Calculated properties

Measurements on CuInS2 (I-42d) find an electron mass of 0.16 m_e. According to r²SCAN, CuAu-ordered CuInS2 [P-4m2] has an effective mass of conduction electrons within the a–b plane of 0.11 m0 and a conduction-band effective mass along c of 0.093 m0.